First-principles data

HfZrN2(010) surface in C2/m, #12, slab thickness = 6.5 Å / PET-OMAD-S (machine-learned potential) / E_surf: 2.84 J m-2
FeGe2TaO6 in Fm-3m, #225 / PBEsol (remark: doubtful) / DOS within ~0.4 eV of E_F: 0.298 states/eV per atom / spin polarization near the Fermi level: -91.24 %
tetragonal MoO2(001) surface, slab thickness = 4.8 Å / MACE-MPA-0 (machine-learned potential) (remark: doubtful: the cells may differ in a second way, such as a distortion that only some of them made, so their differences needn't come from the stated change) / E_surf: 1.76 J m-2
SnGe(100) surface in Fmmm, #69, slab thickness = 11.0 Å / r2SCAN+SOC (remark: doubtful: it includes the strain energy of another functional's geometry) / E_surf: 0.44 J m-2
SrCaNi4As4(010) surface in C2/m, #12, slab thickness = 8.2 Å / PBEsol / DOS within ~0.2 eV of E_F: 0.574 states/eV per atom
InGa2AlAs4 in P-4m2, #115, In-site Ti, 1 out of 4 / PW91 / net spin magnetisation per cell: 1 μ_B / highest spin magnetic moment among all atomic sites: 0.956 μ_B
InGa2As3 in P3m1, #156, As-site Sn (site 5 of 6), 1 out of 18 / PBEsol (remark: doubtful: it includes the strain energy of another functional's geometry) / energy of substitution: 1.51 eV
Ga3NPAs(010) surface in Cm, #8, slab thickness = 5.5 Å / vdW-DF-cx / electron affinity: 4.58 eV
In3Al2GaN6 in Cm, #8, N-site C (site 4 of 4), 1 out of 24 / PET-OMat-S+D3(BJ) (machine-learned potential) / energy of substitution: 3.58 eV
GeBi2Te4 in R-3m, #166, neutral native Ge interstitial, 28-atom supercell / rVV10 / calculated widest band gap in the vicinity of the Fermi level: 0.465 eV / calculated energy gap between occupied and unoccupied states: 0.000 eV; vs expt.: undoped GeBi2Te4 (R-3m): band gap = 0.18 eV
GeC in P6_3/mmc, #194, 2D slab, 4L / rev-vdW-DF2 / calculated bandgap energy: 0.65 eV
ZrGeSi4N8 in Pm, #6 / r2SCAN / effective mass of electrons: 0.76 m₀
CdHgSe2 in P3m1 / HSE06 / calculated E_g (direct): 0.510 eV
Li4SiGeO6 in Cm / HSE06@PBE / calculated bandgap energy: 6.09 eV
WPb2 in P6_222, #180 / AM05 (remark: doubtful: it includes the strain energy of another functional's geometry) / ΔH_f: 1.05 eV per atom
SnGe2N4 in P21/m / SevenNet-l3i5 (machine-learned potential) / lowest zone-center optical phonon frequency (negative if imaginary): 75.44 1/cm
beta-Mg2P2O7(110) surface, slab thickness = 10.0 Å / PBE / ionization potential (IP): 7.37 eV
SnCuO2 in Cm, #8, 2D slab, 1L / r2SCAN+rVV10 / ΔH_f: -0.86 eV per atom
Hf3Nb2Ga3 in P6_3/mcm, #193, neutral Nb vacancy defect, 32-atom supercell / LDA / mean outward displacement of first-shell atoms from the defect site: -0.058 Å / maximum atomic displacement in the host lattice: 0.069 Å
Hf2TiNiSi8 in Pm, #6, neutral native Hf interstitial, 24-atom supercell / LAK / DOS within ~0.4 eV of E_F: 0.339 states/eV per atom
cotunnite-type CaF2 / HSE06@PBE / calculated bandgap energy: 9.61 eV; vs expt.: CaF2 (Fm-3m): band gap = 12.6 eV
InGa4P5 in R3m, #160 / PBEsol / average volume per atom: 21.1 Å³/atom
C49 TiSi2 in Cmcm, #63 / PBE / ΔH_f: -0.56 eV per atom; vs expt.: TiSi2 (Fddd): formation enthalpy = -170.9 kJ/mol (powder, high-temperature calorimetry)
NiAs-type NiSe(10-10) surface, slab thickness = 9.4 Å / PW91 / work function: 5.00 eV